Simulation summary

With HSE06, we obtain for Ba4Zn3AgGe4 (I-42m, no. 121) (remark: without LO-TO splitting) an ω_max(Γ) of 166 cm^-1.
Calculations on BaAgSi2P3 (P21/m, no. 11) with MACE-MPA-0 (machine-learned potential) yield a formation enthalpy of -0.40 eV atom⁻¹.
Calculations on CoPdZn2N (P4/mmm, no. 123) with PBEsol+DMFT yield a largest lasting magnetic moment of any d shell in the paramagnetic regime of 0.447 μB, a largest equal-time local magnetic moment of any d shell of 1.453 μB and a ratio of the quasiparticle effective mass to the band mass of 1.621.
Calculations on H6O2ICl (R3m) (-3% biaxial strain in the (0001) plane) with rVV10 yield a ΔE vs. the undeformed cell of 2.148 meV per atom and an avg. in-plane stress (+ = tension) of -0.795 GPa.
With GLLB-SC, we obtain for orthorhombic InVO4 (biaxially strained by +0.75% in the (100) plane) a theoretical lowest direct bandgap of 4.988 eV.
With mTASK, we obtain for ZnHgS2 (Pmn21) (-1.5% biaxial strain in the (001) plane) a theoretical E_g of 1.76 eV.
With r2SCAN, we obtain for Ag2InGaGeO6 (C2, no. 5) an effective mass of electrons of 0.39 m_0.
Calculations on Sn2PdTeS4Se (P1, no. 1) with rev-vdW-DF2 (remark: doubtful: it includes the strain energy of another functional's geometry) yield a formation enthalpy of -0.38 eV atom⁻¹.
Calculations on NbAs (I41md) (+1.2% biaxial strain in the (100) plane) with PET-MAD-S 1.6 (machine-learned potential) yield a cell volume per atom of 17.8 Å³/atom. As measured, unstrained NbAs (I41md) has a volume of 17.39 Å³/atom (diffraction).
With r2SCAN, we obtain for Hg7Se6Te (R3m, no. 160) (at 2 GPa) a lowest optical-branch frequency at the BZ center (negative for an imaginary mode) of 10.64 cm^-1.
Calculations on B5P3Sb2 (R3m, no. 160) (biaxially strained by +1% in the (0001) plane) with mBJ yield a theoretical E_g of 0.70 eV.
Calculations on CaV2O6 (C2/m) (-0.5% uniaxial strain along [001]) with vdW-DF2 yield a cell volume per atom of 15.0 Å³/atom.
Calculations on ZnO (P42/mnm, no. 136) (under uniaxial strain of +0.8% in the [001] direction) with WC yield a theoretical lowest direct bandgap of 0.718 eV. Measurements on unstrained ZnO (wurtzite, P63mc) find a band gap of 3.35 eV (300 K, direct).
Calculations on TaMo2 (Cmcm) with PET-OMAD-S (machine-learned potential) yield a shear modulus (VRH average) of 84.68 GPa, a Young's modulus (Voigt–Reuss–Hill average) of 226.8 GPa, a ν (Hill average) of 0.339, an isotropic aggregate V_P of 5.191 km/s, a v_t (polycrystal) of 2.563 km/s and a Debye temperature (elastic) of 339.9 K.
With r2SCAN, we obtain for Li2CrO2 (P-3m1) (remark: not the ground state) a net spin moment of 0.59 μ_B/atom.
With PBEsol+D3(BJ), we obtain for PbHg4S4Se (R3m, no. 160) a formation enthalpy of -0.25 eV atom⁻¹.
With MACE-MPA-0 (machine-learned potential), we obtain for Hf2Rh6C (Fm-3m) a bulk modulus B of 237 GPa.
With HSE06, we obtain for Ca3AuN (Pm-3m) (+1.2% uniaxial strain along [001]) a theoretical E_g of 0.00 eV.
With r2SCAN, we obtain for Mn2Ge (P63/mmc, no. 194) (biaxially strained by -0.5% in the (0001) plane) a strain component in the direction normal to (0001) of 0.108 %.
Calculations on MoMgZn2 (P4/mmm, no. 123) (constrained to the MoAgZn2 lattice) with LDA yield a density of states within about 0.2 eV of the Fermi energy of 0.468 states/eV per atom and an avg. Fermi velocity v_F of 5.791 10⁵ m/s.
With HISS, we obtain for ZrMoTi2Si4 (Pm, no. 6) a theoretical E_g of 0.00 eV.
With r2SCAN+rVV10, we obtain for MgMnCo2 (P4/mmm) (-0.75% biaxial strain in the (001) plane) a net spin moment of 1.00 μ_B/atom.
With rev-vdW-DF2, we obtain for PN2Br5 (P1, no. 1) a theoretical E_g of 1.35 eV.
With PBEsol, we obtain for SrSnF6 (R-3m, no. 166) (remark: without LO-TO splitting) an ω_max(Γ) of 581 cm^-1.